Simulation summary

With PBEsol, we obtain for Al$_{3}$PAs$_{2}$ (I$\bar{4}$m2) a volume of 22 Å³/atom.
With GFN1-xTB (tight binding), we obtain for ordered W$_{0.75}$Mo$_{0.25}$S$_{2}$ (P$\bar{6}$m2) ((0001) plane strained biaxially by +1.2%) a volume of 17 Å³/atom.
Calculations on Ge$_{2}$BiSb$_{3}$Te$_{8}$ (Pm) with PBEsol yield a volume of 29 Å³/atom.
With r²SCAN+D3(BJ), we obtain for ordered Sb$_{2}$Se$_{0.75}$Te$_{0.25}$ (P3m1) a volume of 29 Å³/atom.
Calculations on TiNi$_{2}$Au (Fm$\bar{3}$m) with PBEsol yield a volume of 13 Å³/atom.
Calculations on InS (Fm-3m) with PBEsol yield a volume of 22 Å³/atom. Experimentally, InS (Pnnm) has a volume of 23.29 Å³/atom (diffraction).
With PBE, we obtain for TiRhNi2 (P63/mmc) a volume of 13 Å³/atom.
With PBE, we obtain for Sc2PbS4 (Pnma) a volume of 22 Å³/atom. In experiments on Sc2PbS4 (Pnma), the volume is 21.40 Å³/atom (diffraction).
With PBE, we obtain for LaVO$_{3}$ (lanthanum vanadium trioxide) (Pnma) (antiferromagnetic order between adjacent (010) planes) a volume of 12 Å³/atom. Experimentally, LaVO3 (Pnma) has a volume of 12.08 Å³/atom (diffraction).
Calculations on ordered InSb$_{0.5}$As$_{0.5}$ (I2$_{1}$2$_{1}$2$_{1}$) with PBE yield a volume of 33 Å³/atom.
With PET-MAD-S 1.6 (machine-learned potential), we obtain for AuIn$_{2}$Sb$_{2}$ (P$\bar{3}$m1) (2 GPa) a volume of 24 Å³/atom.
Calculations on InAlP2 (P-4m2) with MS2 yield a volume of 23 Å³/atom.
Calculations on ordered Cd$_{0.2}$Zn$_{0.8}$S (P3m1) with PET-OMat-S (machine-learned potential) yield a volume of 21 Å³/atom.
With PBE, we obtain for cubic trilithium antimonide a volume of 18 Å³/atom. Experiment gives it a volume of 17.75 Å³/atom (diffraction).
With GFN1-xTB (tight binding), we obtain for B$_{2}$NP (P$\bar{6}$m2) (remark: doubtful: it relaxed to a cell whose proportions differ from the given one's by over 8%) a volume of 12 Å³/atom.
Calculations on MnFeNi (I4mm) (under uniaxial strain of +2.25% in the [001] direction) with MEAM (force field) (remark: not the ground state) yield a volume of 12 Å³/atom.
With MACE-MPA-0 (machine-learned potential), we obtain for ordered Ge$_{1.5}$Si$_{1.5}$N$_{4}$ (Pm) (under uniaxial strain of +2% in the [001] direction) a volume of 12 Å³/atom.
With PBEsol, we obtain for KMgLuH6 (P3m1) a volume of 10 Å³/atom.
With PET-OMat-S (machine-learned potential), we obtain for hexagonal cadmium(II) telluride ((0001) plane strained biaxially by +1%) a volume of 37 Å³/atom. When unstrained CdTe (F-43m) is measured, the volume is 34.01 Å³/atom (diffraction).
Calculations on InAlAsP (Pmn21) with PET-OMat-S (machine-learned potential) yield a volume of 25 Å³/atom.
With PBEsol, we obtain for SiSe$_{2}$ (silicon(IV) selenide) (P4$_{2}$/mnm) a volume of 21 Å³/atom. As measured, SiSe2 (Ibam) has a volume of 28.25 Å³/atom (diffraction).
Calculations on Fe5Co2 (Fmmm) (-1.2% biaxial strain in the (001) plane) with PBE yield a volume of 11 Å³/atom.
Calculations on ZrTiInC (P$\bar{6}$m2) with PBEsol yield a volume of 16 Å³/atom.
With PBE, we obtain for Ga2PSb (P3m1) (+1% biaxial strain in the (0001) plane) a volume of 26 Å³/atom.
With GFN1-xTB (tight binding), we obtain for ordered In$_{0.5}$Ga$_{0.5}$N (P$\bar{4}$m2) (under uniaxial strain of -2% in the [100] direction) a volume of 15 Å³/atom.
Calculations on δ-TaN (Fm-3m) with AM05 yield a volume of 10 Å³/atom. Measurements on TaN (P6/mmm) find a volume of 11.28 Å³/atom (diffraction).
With PET-OMat-S (machine-learned potential), we obtain for double perovskite barium yttrium niobate a volume of 16 Å³/atom. As measured, Ba2YNbO6 (Fm-3m) has a volume of 14.99 Å³/atom (diffraction).
Calculations on Li6NbAsO8 (P2) (+3% uniaxial strain along [010]) with PBEsol yield a volume of 9 Å³/atom.
Calculations on CdSnPSb (R3m) (6 GPa) with PBEsol yield a volume of 27 Å³/atom.
With PET-OMat-S (machine-learned potential), we obtain for MgCdHF$_{3}$ (Cmcm) ((001) plane strained biaxially by +1.5%) a volume of 13 Å³/atom.
Calculations on Ir$_{2}$Si (P6$_{3}$/mmc) (5 GPa) with LDA yield a volume of 13 Å³/atom.
Calculations on Be2NiZnAl2 (Pm) with PET-OMat-S (machine-learned potential) yield a volume of 13 Å³/atom.